HSE06+D3 run on monoclinic C2H3AgClN (space group P2_1/m) finished: computed Eg (direct) = 4.574 eV
PBEsol+D3 run on chalcopyrite magnesium silicon arsenide (space group I-42d) finished: computed Eg (direct) = 1.252 eV [measured: optical gap = 1.83 eV (at an unstated temperature)]
optB86b-vdW run on C6H4BClF3AsO2 (space group C2/c) finished: computed Eg (direct) = 2.891 eV
HSE run on monoclinic Hg1 Mg2 Se1 Te4 Zn2 (space group Cm), +1% biaxial strain in the (010) plane finished: computed Eg (direct) = 1.060 eV
GAM run on rhombohedral H1 Lu1 O1 (space group R-3m) finished: computed Eg (direct) = 3.963 eV
GGA-PBEsol run on trigonal Br6 La1 Na1 Sr1 (space group P3) finished: computed Eg (direct) = 3.341 eV
r²SCAN run on SrCu2O2 (space group I41/amd), +3% biaxial strain in the (100) plane, other dimensions held finished: computed Eg (direct) = 1.950 eV [measured: unstrained SrCu2O2 (I41/amd): band gap = 3.3 eV (298 K)]
N12-SX run on orthorhombic LiTaO3 (lithium tantalate) (space group Cmmm) finished: computed Eg (direct) = 4.636 eV, harmonic average of the effective mass of holes over crystal directions = 1.976 m_e [measured: LiTaO3 (R3c): smallest direct gap = 4.9 eV (298 K)]